Within DFT-HSE06, Rb2GeClBr3 (100) in Immm (5.2-Å-thick slab) is found to have a theoretical direct gap Eg,dir of 2.765 eV.

CuCoS2 in R-3m was studied in r2SCAN+rVV10, where its theoretical direct gap Eg,dir equals 1.276 eV.

A thin (010)-oriented layer of Tl4InI5 (film thickness ~10 Å) was studied in DFT-PBEsol, where its theoretical direct gap Eg,dir equals 1.859 eV.

Within TASK, a free-standing 2D crystal of Sb2SSeI2 in Pm (number of layers: 2) is found to have a theoretical direct gap Eg,dir of 2.073 eV.

The (100) surface of In4GaP3As2 in Imm2 (8.3 Å film) was studied in DFT-PBEsol, where its theoretical direct gap Eg,dir equals 1.138 eV.

YAgOSe (11-20) in R-3m (5.9-Å-thick slab) was studied in DFT-r2SCAN (remark: doubtful: the cells may differ in a second way, such as a distortion that only some of them made, so their differences needn't come from the stated change), where its theoretical direct gap Eg,dir equals 1.826 eV.

WAlO4 (110) in C2/m (9.7-Å-thick slab) was studied in DFT-r2SCAN, where its theoretical direct gap Eg,dir equals 1.322 eV.

A sheet of CaOCl in C2/m (3 layers) was studied in HISS, where its theoretical direct gap Eg,dir equals 6.497 eV and its hole eff. mass (directional harmonic avg.) equals 1.612 m_e.

The (010) surface of CaCuBi in Pnma (6.9 Å film) was studied in DFT-r2SCAN, where its theoretical direct gap Eg,dir equals 0.271 eV.

Within r2SCAN+D4, a free-standing 2D crystal of BiSb3SeTe5 in Cm (number of layers: 1) is found to have a theoretical direct gap Eg,dir of 1.054 eV.

Ca2MoO5 (100) in C2 (4.3-Å-thick slab) was studied in DFT-PBEsol, where its theoretical direct gap Eg,dir equals 2.918 eV.

ZrTeSe4 in P2/m was studied in mTASK, where its theoretical direct gap Eg,dir equals 1.427 eV.

Within HSE06+D3(BJ), a free-standing 2D crystal of In3GaSe3S in Pm (number of layers: 2) is found to have a theoretical direct gap Eg,dir of 2.004 eV and a hole eff. mass (directional harmonic avg.) of 5.499 m_e.

Within WC, the (110) surface of AgAt in F-43m (14.1 Å film) (remark: doubtful: the cells may differ in a second way, such as a distortion that only some of them made, so their differences needn't come from the stated change) is found to have a theoretical direct gap Eg,dir of 0.882 eV.

A thin (100)-oriented layer of Rb2NbO3F (ca. 10 Å thick, outermost rubidium exchanged for potassium) was studied in DFT-HSE06, where its theoretical direct gap Eg,dir equals 2.747 eV.

Within DFT-HSE06, a thin (001)-oriented layer of CaMgS2 (~8 Å thick, indexed on the ordered crystal's axes) is found to have a theoretical direct gap Eg,dir of 4.194 eV.

Within LAK, Ag2ClBr (010) in Fmm2 (5.9-Å-thick slab) is found to have a theoretical direct gap Eg,dir of 2.446 eV.

The (010) surface of Be2ZnSe3 in Cc (5.6 Å film) was studied in DFT (LDA), where its theoretical direct gap Eg,dir equals 2.394 eV.

When bulk SnO2 (P42/mnm) is measured, the band gap is 3.6 eV (300 K, optical). stannic oxide (001) in Pnma (5.6-Å-thick slab) was studied in HISS, where its theoretical direct gap Eg,dir equals 3.917 eV.

A free-standing 2D crystal of InSeF in C2/m (number of layers: 2) was studied in HSE06+D3, where its theoretical direct gap Eg,dir equals 2.600 eV.

AgHgSI in P2_12_12_1 was studied in GW (G0W0 from PBE), where its theoretical direct gap Eg,dir equals 2.556 eV.

InAl3N4 (11-20) in R3m (6.4-Å-thick slab) was studied in HSEsol+SOC, where its theoretical direct gap Eg,dir equals 2.501 eV.

The (010) surface of YScInN3 in Pmmn (4.7 Å film) was studied in DFT-HSE06, where its theoretical direct gap Eg,dir equals 2.566 eV.

Within TM, a thin (100)-oriented layer of Ca4GeS5 (around 9 Å in thickness, indices relative to the ordered structure's axes, outermost Ca exchanged for Pb) is found to have a theoretical direct gap Eg,dir of 1.760 eV.

ScTaCo2Bi2 (110) in Pmn2_1 (7.7-Å-thick slab) was studied in r2SCAN+rVV10 (remark: doubtful: the gap is so narrow that the bands may be crossed or inverted), where its theoretical direct gap Eg,dir equals 0.126 eV.

Cu2CrS4 in P-42m was studied in DFT-HSE06, where its theoretical direct gap Eg,dir equals 1.293 eV.

Within DFT-HSE06, HgIn4P4S (11-20) in R3m (4.2-Å-thick slab) is found to have a theoretical direct gap Eg,dir of 2.590 eV.

Within DFT-HSE06, KIn2ClBr2 in I4/mmm is found to have a theoretical direct gap Eg,dir of 1.956 eV.

The (010) surface of YWN3 in Ama2 (7.2 Å film) was studied in DFT-r2SCAN, where its theoretical direct gap Eg,dir equals 2.308 eV.

A free-standing 2D crystal of AuTlBr4 in C2/m (number of layers: 4) was studied in HISS+SOC, where its theoretical direct gap Eg,dir equals 2.134 eV.

RbLiTeCl6 (11-20) in P312 (9.9-Å-thick slab) was studied in HSE12s, where its theoretical direct gap Eg,dir equals 3.152 eV.

Within rev-vdW-DF2, a (100) film of Li5CuO4 (about 10 Å thick (on the ordered crystal's own axes)) is found to have a theoretical direct gap Eg,dir of 1.109 eV.